Within TASK, Fe substituting for Pt in K3PtH5 [P4/mbm] (1 in 4) is found to have a cell spin magnetic moment of 2 μ_B and a maximum spin magnetic moment on a single atom of 2.141 μ_B. Within PBEsol, a neutral Ga-on-Al antisite in Ga2Al [P4/mmm] (54-atom cell, Ga-rich) is found to have a formation energy of 0.19 eV. A 2D form of monoclinic Nb2TiSnS8 [Cm, no. 8] (1 layer) was studied in r2SCAN+D3(BJ), where its formation energy per atom equals -1.05 eV atom⁻¹. YNi2In [R-3m] was studied in r2SCAN, where its formation energy per atom equals -0.39 eV atom⁻¹. The (010) surface of Ga2AlBAs4 [Cm] (5.7 Å film) was studied in HISS, where its calculated band gap equals 0.80 eV. monoclinic BaP3 [C2/m, no. 12] was studied in HSE06, where its bulk modulus B0 equals 45 GPa. tetragonal PdPt3Ba2Ge4 [P-4m2, no. 115] was studied in LDA, where its N(E) within ~0.4 eV of EF equals 0.542 states/eV per atom. Within PBEsol, triclinic Zn6S2Te3Se [P1, no. 1] is found to have a formation energy per atom of -0.56 eV atom⁻¹. Within rev-vdW-DF2, Pb substituting for Al (site 4 of 4) in tetragonal Al9Hf2Sc [P4/mmm, no. 123] (1 in 36) (remark: doubtful: it includes the strain energy of another functional's geometry) is found to have a ΔE_sub of 1.95 eV. Within LDA, a sheet of VSe5 [Cmcm] (2 layers) (remark: doubtful: the k-mesh, or the interpolation on it, may be too coarse) is found to have a N(E) within ~0.2 eV of EF of 0.320 states/eV per atom. A neutral O interstitial in YCuF6 [R-3] (32-atom cell) was studied in PBEsol, where its cell spin magnetic moment equals 8 μ_B and its maximum spin magnetic moment on a single atom equals 1.156 μ_B. Within HSE06, the (0 1 0) facet of orthorhombic HgSr2AsSb [Cmc21, no. 36] (16.7 Å film) is found to have a calculated minimum direct band gap of 0.700 eV. Within PBEsol, the neutral O vacancy (site 10 of 12) in triclinic CrW2TeO12 [P1, no. 1] (32-atom cell, from the pure elements) is found to have a formation energy of 1.74 eV. Within r2SCAN+SOC, LaAuGa2 [R-3m] is found to have a N(E) within ~0.4 eV of EF of 0.431 states/eV per atom. Within rVV10, I substituting for S (next to 1 Mo and 2 W) in orthorhombic MoWS2Se2 [Pmm2, no. 25] (1 in 8) is found to have a ΔE_sub of 2.01 eV. tetragonal Ru2Ge3 [I4/mmm, no. 139] was studied in PBEsol, where its volume equals 14.3 Å³ per atom. In experiments on Ru2Ge3 (Pbcn), the volume is 14.68 Å³/atom (diffraction).